monoclinic TlCaSbBr$_{2}$Cl$_{4}$ (space group C2), uniaxial strain ε = +3% along [001] by r2SCAN (remark: without LO-TO splitting) → ω$_{max}$(Γ) 240 1/cm
CO2 (space group R-3m) by r2SCAN+D3(BJ) (remark: without LO-TO splitting) → ω$_{max}$(Γ) 2345 1/cm [measured: CO2 (alpha-CO2 (cubic), Pa-3): highest zone-centre phonon 2344 cm⁻¹ (film, 65 K, infrared transmission spectroscopy)]
GeSi6C (space group P3m1), +1.5% biaxial strain in the (0001) plane by HSE06 (remark: without LO-TO splitting) → ω$_{max}$(Γ) 656 1/cm
tetragonal In$_{2}$Ca$_{2}$O$_{5}$ (space group I$\bar{4}$2m) by r2SCAN+D4 (remark: without LO-TO splitting) → ω$_{max}$(Γ) 673 1/cm
orthorhombic SiS2 (space group Ibam), +3% uniaxial strain along [100], other dimensions held by optPBE-vdW (remark: without LO-TO splitting) → ω$_{max}$(Γ) 594 1/cm [measured: unstrained SiS2 (bulk chain structure of edge-sharing tetrahedra, Ibam): highest zone-centre phonon 630 cm⁻¹ (Raman)]
tetragonal B$_{2}$NP (space group P$\bar{4}$m2), under 2 GPa by GFN1-xTB (tight binding) (remark: without LO-TO splitting) → ω$_{max}$(Γ) 916 1/cm
Cu3Au-type Pt$_{3}$Mn by PBEsol (remark: without LO-TO splitting) → ω$_{max}$(Γ) 210 1/cm
hexagonal SnTiScN (space group P6$_{3}$mc) by PBEsol (remark: without LO-TO splitting) → ω$_{max}$(Γ) 538 1/cm
orthorhombic Pd$_{2}$MgCaO$_{6}$ (space group Amm2) by SevenNet-l3i5+D3(BJ) (machine-learned potential) (remark: without LO-TO splitting) → ω$_{max}$(Γ) 622 1/cm
monoclinic Cd$_{2}$MgSeSTe (space group Cm) by HSE06 (remark: without LO-TO splitting) → ω$_{max}$(Γ) 330 1/cm
Hf2PtSSe5 (space group P3m1), at 4 GPa by rVV10 (remark: without LO-TO splitting) → ω$_{max}$(Γ) 313 1/cm
GaAs (space group P42/mnm) by GFN1-xTB (tight binding) (remark: without LO-TO splitting) → ω$_{max}$(Γ) 228 1/cm [measured: GaAs (F-43m): highest zone-centre phonon 268.2 cm⁻¹ (far-infrared ellipsometry)]